| Crystal | Space group | Theory | Result | measured |
|---|---|---|---|---|
| Na3O4P | #31 | r²SCAN | density 2.51 g/cm³; energy above competing phases 13 meV/atom; cohesive energy 4.60 eV/atom | Na3O4P (P-421c): cohesive energy 3550.7 kJ/mol (298 K) |
| O5Ra4Sr | #166 | HSE | theoretical least direct gap 3.25 eV; theoretical band gap with spin-orbit coupling 3.10 eV; density 8.09 g/cm³; energy above competing phases 31 meV/atom | - |
| NaTaS2 | P63/mmc | HSE | theoretical band gap 1.04 eV | - |
| tetragonal CoNa2O7P2 | - | r²SCAN | theoretical least direct gap 2.45 eV | - |
| EuLi3MoN4 | #23 | the Hubbard-I limit (on PBEsol, with multiplets scaled to measurement) | charge-transfer energy from the filled bands to the 4f shell 1.6 eV; valence of the lanthanide in the Hubbard-I limit 3 | - |
| double perovskite BiCl6Cs2Na | - | GGA-PBE | bulk modulus 17 GPa | - |
| Ac4NiMn3O12 | R-3 | r2SCAN+U | formation energy -2.93 eV/atom | - |
| HPC-Bi2O3 | - | GGA-PBE | theoretical band gap 1.56 eV | Bi2O3 (phase not stated): band gap 2.8 eV (300 K, direct) |